First-principles data

Pt$_{2}$SSe (space group P$\bar{4}$m2) / LDA / average volume per atom: 19.3 Å³/atom
Al$_{3}$GaO$_{4}$ (space group P1) / r²SCAN / average volume per atom: 14.8 Å³/atom
In$_{2}$ZrF$_{6}$ (space group P$\bar{3}$m1) / rVV10 / average volume per atom: 17.7 Å³/atom
wurtzite SiGe (space group P6$_{3}$mc) / r2SCANh / average volume per atom: 21.1 Å³/atom
LiLuS$_{2}$ (space group R$\bar{3}$m) / PBEsol / average volume per atom: 18.7 Å³/atom
Sc$_{4}$CSe$_{3}$ (space group Cmmm) / TM / average volume per atom: 18.3 Å³/atom
Hg$_{3}$Zn$_{2}$Te$_{5}$ (space group I$\bar{4}$m2), +1.2% axial strain in the [001] direction / r²SCAN / average volume per atom: 32.7 Å³/atom
RbLiBr$_{2}$ (space group Immm), external pressure of 6 GPa / PBEsol / average volume per atom: 24.6 Å³/atom; vs experiment: RbLiBr2 (Cmcm) at ambient pressure: volume 31.56 Å³/atom (diffraction)